Simulation summary

TaVO5 [P21/m, #11]
functional: GGA-PBEsol
remark: doubtful
electron effective mass m*: 2.99 mₑ

Co4Hf4Si7 [I4/mmm, #139], (001) plane strained biaxially by +1%
functional: SevenNet-0 (machine-learned potential)
volume: 14.1 Å³/atom

TiO2 [P42/nmc, #137], lattice fixed to that of ZrO2
functional: HSE
computed lowest direct bandgap: 3.528 eV
experiment: unstrained TiO2 (anatase, I41/amd): smallest direct gap = 3.5 eV

Pb8S3Se5 [Pm]
functional: GGA-PBEsol
remark: doubtful: the gap is so narrow that the bands may be inverted
electron effective mass m*: 0.12 mₑ

ZrGeTiSiSe8 [I-4m2, #119], under 10 GPa
functional: revTPSS
remark: doubtful
mean density of states in a window of roughly ±0.4 eV centred on E_F: 0.457 states/eV per atom

Cs3RbLi2In2Br12 [R3m, #160]
functional: r²SCAN
computed band gap: 2.75 eV

TiTaSi2 [R-3m, #166]
functional: WC
mean density of states in a window of roughly ±0.2 eV centred on E_F: 0.626 states/eV per atom
mean Fermi velocity ⟨v_F⟩: 3.939 10⁵ m/s

CoPd [R-3m, #166], -0.5% axial strain in the [0001] direction
functional: GGA-PBEsol
a-axis lattice constant: 2.645 Å
unit-cell parameter c: 12.65 Å
mass per unit volume: 10.75 g/cm3
average distance from each atom to its closest neighbor: 2.603 Å
shortest center-to-vertex distance in the Pd coordination polyhedron: 2.603 Å
maximum first-shell bond length around palladium: 2.645 Å

InAlAsBi [Pmm2]
functional: PET-MAD-S 1.6 (machine-learned potential)
E_f: -0.21 eV per atom

TiHfCN [P3m1, #156]
functional: GGA-PBEsol
(ρλ)_ab: 14.23 10⁻¹⁶ Ω m²
bulk resistivity × MFP, c direction: 8.069 10⁻¹⁶ Ω m²

TaNbO5 [Pmn21, #31], (001) plane strained biaxially by +3%, remaining dimensions unchanged
functional: HSE06@PBE
computed lowest direct bandgap: 4.875 eV

Fe13Co3 [P4/mmm, #123], (001) plane strained biaxially by +3%
functional: SevenNet-0 (machine-learned potential)
strain energy per atom: 9.192 meV per atom
avg. in-plane stress (+ = tension): 4.961 GPa

C36 NbCo2, +1.6% axial strain in the [1-100] direction
functional: GGA-PBEsol
volume: 12.3 Å³/atom
experiment: unstrained NbCo2 (Fd-3m): volume = 12.95 Å³/atom (diffraction)

HgZn3Te4 [P3m1]
functional: r2SCAN+D3(BJ)
remark: doubtful: it includes the strain energy of another functional's geometry
E_f: -0.42 eV per atom

PdTaNbS6, 2D sheet, +1% equibiaxial in-plane strain
functional: GGA-PBEsol
average distance from each atom to its closest neighbor: 2.398 Å
out-of-plane distance between the outermost atoms: 3.621 Å
shortest center-to-vertex distance in the Pd coordination polyhedron: 2.329 Å
maximum first-shell bond length around palladium: 2.343 Å

antiperovskite Ca3SnO [Pm-3m, #221], applied [001]–[110] shear of +2.25%
functional: HSE
computed band gap: 0.23 eV

LiInO2 [I41/amd], +1.5% biaxial strain in the (001) plane
functional: GGA-PBEsol
static k value: 24.0

TaWCo6 [P4/mmm, #123], -3.6% axial strain in the [110] direction
functional: EAM (force field)
strain energy per atom: 7.378 meV per atom
axial stress under uniaxial loading (tensile positive): -6.213 GPa

PbCdTe2 [P3m1, #156], under 1 GPa
functional: LDA
hole effective mass m_h* harmonically averaged over directions: 0.382 mₑ

4H-SiC [P63mc, #186], (0001) plane strained biaxially by +1%
functional: GFN1-xTB (tight binding)
volume: 11.5 Å³/atom
experiment: unstrained SiC (R3m): volume = 10.33 Å³/atom (diffraction)

Na2FeVO4 [C2/m]
functional: GGA-PBE
mass per unit volume: 4.210 g/cm3
average distance from each atom to its closest neighbor: 2.083 Å
a-axis lattice constant: 10.96 Å
unit cell dimension b: 3.044 Å
unit-cell parameter c: 5.200 Å
lattice parameter β (conventional cell): 99.59 deg

Ca2LaRuO6 [R-3, #148]
functional: RPBE
remark: not the ground state
volume: 14.7 Å³/atom

In2GaAlS6 [P-6m2]
functional: GGA-PBEsol
electron effective mass m*: 0.09 mₑ

1T-SnSSe
functional: PBE+D3(BJ)
bulk modulus B_0: 35 GPa

ZrPtSe2Te2, 2D sheet, +3% equibiaxial in-plane strain
functional: r²SCAN
average distance from each atom to its closest neighbor: 2.635 Å
out-of-plane distance between the outermost atoms: 3.302 Å
shortest center-to-vertex distance in the Se coordination polyhedron: 2.566 Å
maximum first-shell bond length around selenium: 2.684 Å

TaTi3Ge4Si4 [C2, #5]
functional: SCAN
mean density of states in a window of roughly ±0.4 eV centred on E_F: 0.292 states/eV per atom

TiTaCo6 [P4/mmm, #123], (100) plane strained biaxially by +1.5%
functional: WC
mean density of states in a window of roughly ±0.2 eV centred on E_F: 1.159 states/eV per atom
degree of spin polarisation around E_F: -58.18 %
maximum local spin moment: 1.045 μ_B

LaI3 [P63/m, #176]
functional: revPBE+D3
remark: without LO-TO splitting
top zone-centre optical mode: 122 cm⁻¹

4H-Ge [P63/mmc]
functional: GGA-PBEsol
C44: 39.41 GPa
ν_H: 0.217
Vickers hardness H_V from an empirical formula: 6.845 GPa
longitudinal sound velocity v_l (polycrystalline): 4.871 km/s
v_t (polycrystal): 2.928 km/s
Θ_D (elastic): 340.0 K
experiment: Ge (Fd-3m): Poisson's ratio = 0.207 (isotropic average of measured elastic constants), microindentation hardness = 7.8 GPa, longitudinal speed of sound = 5400 m/s, or 5.4 km/s (low frequency), transverse speed of sound = 3.1 km/s (293 K); Ge (phase not stated): Debye temperature = 374 K (listed as high-temperature value)

NaY3S3TeSe [P-6, #174]
functional: r²SCAN
computed band gap: 1.71 eV

Tl3VSe4 [I-43m, #217]
functional: revTPSS
electron effective mass m*: 1.38 mₑ

Ni2Al5 [R-3m, #166], (0001) plane strained biaxially by -0.8%
functional: GGA-PBEsol
computed band gap: 0.00 eV